DFT results

r2SCAN meta-GGA predicts that Y₂RuZn in P4/mmm, tetragonal has a V/N of 21.2 Å³ per atom.

r2SCAN+U predicts that Fe(SeO₄)Cl in P4/nmm, tetragonal has a V/N of 14.9 Å³ per atom.

r2SCAN meta-GGA gives CaLaInAl in F-43m, cubic a V/N of 28.3 Å³ per atom.

r2SCAN meta-GGA predicts that Sc₂ZrSnN in P4/mmm, tetragonal has a V/N of 17.8 Å³ per atom.

r2SCAN meta-GGA predicts that ScPt₂ZnGa₂ in P-3m1, trigonal has a V/N of 16.1 Å³ per atom.

r2SCAN meta-GGA predicts that Ti₂Co₂Ir₂ZnIn in P-4m2, tetragonal has a V/N of 14.2 Å³ per atom.

r2SCAN meta-GGA gives PuNi₂GeH in Cmcm, orthorhombic a V/N of 13.4 Å³ per atom.

r2SCAN meta-GGA gives Sc₃RhAu₂ in P4/mmm, tetragonal a V/N of 18.4 Å³ per atom.

r2SCAN meta-GGA predicts that Au₅Zn₄ in P6₃/mcm, hexagonal has a V/N of 16.0 Å³ per atom.

r2SCAN meta-GGA predicts that Pd₈Bi₂Te in C2/m, monoclinic has a V/N of 17.7 Å³ per atom.

r2SCAN meta-GGA predicts that K₂InGaF₆ in R-3, rhombohedral has a V/N of 16.9 Å³ per atom.

r2SCAN meta-GGA gives TiRh in Cmmm, orthorhombic a V/N of 14.7 Å³ per atom. As measured, TiRh (P4/mmm) has a volume of 14.60 Å³/atom (diffraction).

r2SCAN meta-GGA predicts that Y₃ScIr₄ in P4/mmm, tetragonal has a V/N of 19.1 Å³ per atom.

r2SCAN+rVV10 gives C8H20O4P2Se5 in P-1 a V/N of 12.0 Å³ per atom.

r2SCAN meta-GGA gives CaPt3Ge in P4mm a V/N of 18.5 Å³ per atom.

r2SCAN meta-GGA gives Pd₆ZnIn₃ in P2₁/m, monoclinic a V/N of 16.2 Å³ per atom.

r2SCAN+rVV10 predicts that SrAgSb in P2₁/m, monoclinic has a V/N of 26.9 Å³ per atom. In the lab, SrAgSb (P63/mmc) shows a volume of 27.93 Å³/atom (diffraction).

r2SCAN meta-GGA predicts that Y₈CuIn₃ in P6₃mc, hexagonal has a V/N of 27.7 Å³ per atom.

r2SCAN meta-GGA gives CaFe₄Sn₆ in I-42m, tetragonal a V/N of 20.4 Å³ per atom.

r2SCAN+U predicts that Lu₂CuGe₄O₁₂ in P-1, triclinic has a V/N of 12.9 Å³ per atom.

r2SCAN meta-GGA gives Ni₂CoGe in P4/mmm, tetragonal a V/N of 11.3 Å³ per atom.

r2SCAN+rVV10 predicts that YICl₂ in C2/m, monoclinic has a V/N of 34.3 Å³ per atom.

r2SCAN meta-GGA gives CsRb(BH₄)₂ in R-3m, rhombohedral a V/N of 15.1 Å³ per atom.

r2SCAN meta-GGA gives CaZnGa₃ in I4mm, tetragonal a V/N of 19.1 Å³ per atom.